Computed values

Crystal & Space group & Case & Method & Remark & Result & experimental value \\
\hline
Al2NP & P3m1 & at 15 GPa & PBE & - & volume 13.7 Å³/atom & - \\
HfAgSi$_2$ & P4/nmm & - & PET-OMAD-S (machine-learned potential) & - & energy of formation -0.39 eV/atom & - \\
Cu$_2$TlSe$_2$ & I4/mmm & - & PBEsol & - & volume 20.2 Å³/atom & - \\
Rb2SnF6 & P-3m1 & - & HSE06@PBE & - & calculated band gap 7.48 eV & - \\
ordered Mg$_{0.5}$Cd$_{0.5}$S$_{0.5}$Te$_{0.5}$ & P3m1 & +3% equibiaxial strain in (0001), other strain components zero & PBE & - & calculated smallest direct gap 0.611 eV & - \\
PdNi$_3$ & P4/mmm & - & PET-OMat-S (machine-learned potential) & - & shear modulus (Hill average) 76.31 GPa; Young's modulus (Hill average) 202.1 GPa; elastic constant C11 303.2 GPa; elastic constant C12 112.0 GPa; elastic constant C13 166.3 GPa; elastic constant C33 229.7 GPa & - \\
Hf$_2$RuNi & P4/mmm & - & PBE & - & density of states within about 0.2 eV of the Fermi level 0.717 states/eV per atom; mean Fermi velocity 3.993 10⁵ m/s & - \\
rock-salt TiN & Fm-3m & +1% uniaxial strain along [111] & PET-OMAD-S (machine-learned potential) & - & volume 9.3 Å³/atom & unstrained TiN (Fm-3m): volume 9.49 Å³/atom (diffraction) \\
FeB-type titanium monosilicide & - & - & PBEsol & - & longest distance from Si to its first shell of neighbours 2.742 Å & - \\
cristobalite-like boron arsenate & - & - & HSE06@PBE & - & calculated smallest direct gap 6.723 eV & - \\
LiAuSn$_2$ & P$\bar{3}$m1 & uniaxial [0001] strain of -1.5%, laterally clamped & TPSS & - & calculated band gap 0.00 eV & - \\
CaZnO$_2$ & I4$_1$/amd & - & MACE-MPA-0 (machine-learned potential) & - & energy of formation -2.24 eV/atom & - \\
PtIrSi2 & Pm & - & PET-OMat-S (machine-learned potential) & - & shear modulus (Hill average) 87.72 GPa; Young's modulus (Hill average) 229.1 GPa; Poisson's ratio (Hill average) 0.306; longitudinal speed of sound in a polycrystal 5.042 km/s; transverse speed of sound in a polycrystal 2.666 km/s; elastic Debye temperature 360.4 K & - \\
CSiO$_4$ & F$\bar{4}$3m & - & MACE-MPA-0 (machine-learned potential) & - & volume 13.5 Å³/atom & - \\
GeSiO4 & F-43m & on the lattice of SnSiO4 & r²SCAN & - & mean distance to the nearest neighbour 1.714 Å; mean distance from the Ge site to its 4 nearest neighbours 1.821 Å & - \\
indium(II) telluride (InTe) & C2/m & - & HSE06@PBE & doubtful: the step to a band edge, which was taken from another method's bands, may not hold here & calculated band gap 0.47 eV & InTe (I4/mcm): band gap 0.22 eV (polycrystal, optical absorption) \\
NiZnSn$_2$O$_6$ & R3 & - & r²SCAN & - & net moment 0.00 μB/atom & - \\
Fe$_2$Re & P6$_3$/mmc & - & PBEsol & - & net moment 0.68 μB/atom & - \\
CdMnTe$_2$ & Cm & - & mBJ & - & net moment 0.00 μB/atom & - \\
wurtzite boron monophosphide & - & - & r²SCAN & doubtful: it includes the strain energy of another functional's geometry & energy relative to the zinc blende structure 13.80 meV/atom & - \\
AlB$_2$N$_2$P & P3m1 & - & PBE & - & volume 9.6 Å³/atom & - \\
CaSn & Cmcm & -1% [001] uniaxial strain & PBE & - & calculated band gap 0.00 eV & - \\
Ba2PrSbO6 & Fm-3m & +1.6% biaxial strain in the (110) plane & PBEsol & - & density 6.611 g/cm³; mean distance to the nearest neighbour 2.239 Å; shortest distance from Sb to its first shell of neighbours 2.016 Å; longest distance from Sb to its first shell of neighbours 2.038 Å; strain normal to the (110) plane -1.389 % & unstrained Ba2PrSbO6 (Fm-3m): density 6.676 g/cm³ \\
PdNi$_3$Si$_4$ & Pm & +1.5% (001) biaxial strain & GFN1-xTB (tight binding) & doubtful: it relaxed to a cell whose proportions differ from the given one's by over 8% & volume 14.5 Å³/atom & - \\